Formula	Symmetry	Functional	Remark	Result	experimental value
monoclinic Ta₂V₄Ga₃N₃	C2/c, No. 15	r2SCAN	-	mean Bader basin volume (Ta) 14.0 Å³; mean Bader basin volume (V) 9.6 Å³; mean Bader basin volume (Ga) 17.5 Å³; mean Bader basin volume (N) 9.8 Å³	-
triclinic C₁₂H₁₂Br₂CdN₂O₂	P-1, No. 2	r2SCAN+rVV10 shifted to the HSE06 gap	-	refractive index at long wavelengths 1.88; electronic permittivity 3.53; refractive index at 589 nm 1.94; birefringence at long wavelengths 0.353; birefringence at 589 nm 0.426; Abbe number 18	-
Y3Cu3Si	C2/m	r2SCAN	-	volume 20.2 Å³ per atom	-
cubic Fr₂KGdI₆	Fm-3m, No. 225	r2SCAN+rVV10	-	energy above hull 34 meV/atom; density 4.69 g/cm³; formation energy with spin-orbit coupling -1.660 eV/atom	-
monoclinic La₂Fe₁₇C₂	C2/m, No. 12	r2SCAN	-	magnetic moment 1.97 μB per atom	-
trigonal NaMgScCl₆	P-31c, No. 163	r2SCAN+rVV10 shifted to the HSE06 gap	-	onset of direct absorption at 1 per μm 5.58 eV; computed onset above band gap 0.04 eV; onset of direct absorption at 10 per μm 5.67 eV; direct absorption at 589 nm 0.00 per μm; efficiency of an ideal solar cell 0.5 μm thick by direct absorption 0.0 %	-
monoclinic Cu₂SiS₃	Cc, No. 9	r2SCAN	-	elastic constant (C46) -12.7 GPa	-
rhombohedral Ca₂MnNpO₆	R-3, No. 148	r2SCAN+U	-	mean Bader charge (Ca) 1.61 e; mean Bader charge (Mn) 1.63 e; mean Bader charge (Np) 2.71 e; mean Bader charge (O) -1.26 e	-
monoclinic Pd₃Zn₇	C2/m, No. 12	r2SCAN	-	unscreened plasma energy of free electrons 7.54 eV; least unscreened plasma energy over polarisations 6.81 eV; lowest plasmon 13.51 eV; plasmonic quality −ε1/ε2 at 633 nm 1.8; sunlight absorbed by an opaque piece 24 %; daylight through a 10 nm film 44 %	-
trigonal Cs₃IBr₂	P-3m1, No. 164	HSE06	-	computed least direct gap 4.97 eV; computed band gap with spin-orbit coupling 4.65 eV; computed least direct gap with spin-orbit coupling 4.65 eV	-
hexagonal Sc₆AlBi₂	P-62m, No. 189	r2SCAN	-	mean Bader charge (Sc) 1.21 e; mean Bader charge (Al) -2.90 e; mean Bader charge (Bi) -2.18 e	-
tetragonal La₂IrCu₃Sn₄	P-4m2, No. 115	r2SCAN	-	nearest neighbours (Cu–Sn) 2.55 Å; nearest neighbours (Ir–Sn) 2.64 Å; nearest neighbours (La–Ir) 3.39 Å	-
orthorhombic Sr₂GaAlTe₅	Cmc2₁, No. 36	r2SCAN+rVV10	-	electron mass (along a) 0.14 m_e; electron mass (along c) 0.50 m_e; electron mass (along b) 2.2 m_e	-
monoclinic ZnGa₆Sn₂	C2/m, No. 12	r2SCAN	-	states at the Fermi level 0.40 per eV per atom	-
monoclinic ordered PdTe₀.₅Se₁.₅	C2/m, No. 12	r2SCAN+rVV10	-	absorption of a small sphere in water (400 to 700 nm) 14 μm²/μm³; absorption of a small sphere in water (700 to 1350 nm) 3.5 μm²/μm³	-
monoclinic Y₂Au₆In	C2/m, No. 12	r2SCAN	-	states at the Fermi level 0.34 per eV per atom	-
orthorhombic Cs₂KNpO₅	Immm, No. 71	r2SCAN	-	electrons per atom (filled shells, Np 5f) 3.5; band centre from the valence band top (filled shells, Np 5f) -2.03 eV; electrons per atom (filled shells, O 2p) 4.7; band centre from the valence band top (filled shells, O 2p) -2.00 eV	-
monoclinic TlMn₂InBr₈	C2/m, No. 12	r2SCAN+U+rVV10	-	energy above hull 95 meV/atom; density 4.66 g/cm³; formation energy with spin-orbit coupling -1.020 eV/atom	-
orthorhombic CaSn₂O₄	Imma, No. 74	r2SCAN	-	r2SCAN gap without the coupling 1.84 eV	-
monoclinic ordered La₃PtSe₁.₅S₀.₅	C2/m, No. 12	HSE06	-	computed band gap 0.00 eV	-
orthorhombic Sr₂InAs₂	Cmc2₁, No. 36	HSE06	-	computed band gap with spin-orbit coupling 0.00 eV	-
triclinic EuCdP₂O₇	P-1, No. 2	r2SCAN	-	magnetisation 0.57 T; spin polarisation at Fermi level 87 %	-
monoclinic LaWN₃ (lanthanum tungsten nitride)	C2/c, No. 15	r2SCAN with spin–orbit coupling	-	valence spin splitting 0.00 meV; valence spin splitting coefficient α 0.00 eV Å; conduction spin splitting 0.00 meV; conduction spin splitting coefficient α 0.00 eV Å	-
BaPd5Si3	Cmcm	r2SCAN	-	electrons per atom (filled shells, Ba 5p) 6.0; band centre from the Fermi level (filled shells, Ba 5p) -13.33 eV; electrons per atom (filled shells, Pd 4d) 9.3; band centre from the Fermi level (filled shells, Pd 4d) -3.60 eV; electrons per atom (filled shells, Si 3p) 2.9; band centre from the Fermi level (filled shells, Si 3p) -3.55 eV	-
C10H4Br4N2	Cc	r2SCAN+rVV10	-	volume 14.9 Å³ per atom	volume 15.21 Å³/atom (110 K, diffraction)
orthorhombic CaSeO₄ (calcium selenate)	Cmcm, No. 63	r2SCAN	-	volume 13.9 Å³ per atom	-
triclinic C₁₅H₁₃FN₂S	P-1, No. 2	r2SCAN with spin–orbit coupling	-	valence spin splitting 0.00 meV; valence spin splitting coefficient α 0.00 eV Å; conduction spin splitting 0.00 meV; conduction spin splitting coefficient α 0.00 eV Å	-
Ba2CrO4	P21/m	r2SCAN+U	-	volume 17.2 Å³ per atom	Ba2CrO4 (Pna21): volume 16.76 Å³/atom (diffraction)
orthorhombic K₂TlBr₃	Immm, No. 71	r2SCAN shifted to the HSE06 gap with spin–orbit coupling	-	onset of direct absorption at 1 per μm 3.96 eV; computed onset above band gap 0.03 eV; onset of direct absorption at 10 per μm 3.99 eV; direct absorption at 589 nm 0.00 per μm; efficiency of an ideal solar cell 0.5 μm thick by direct absorption 0.0 %	-
orthorhombic Sr₂Zn₃	Immm, No. 71	r2SCAN	metallic, and in good metals electrons carry most of the heat	bulk over shear modulus 2.00; longitudinal sound speed 3.38 km/s; transverse sound speed 1.85 km/s; mean sound speed 2.07 km/s; Debye temperature 207 K; minimum lattice thermal conductivity 0.45 W/(m K)	-
monoclinic Ca₃Pt₄In₇	C2/m, No. 12	r2SCAN	-	interband ε2 (3 eV) 8.1; interband ε2 (5 eV) 5.4	-
tetragonal LaPt₂Al₂	P4/nmm, No. 129	r2SCAN	-	colour CIELAB (L*) 78; colour CIELAB (a*) 3; colour CIELAB (b*) 5; colour CIELAB (C*) 6	-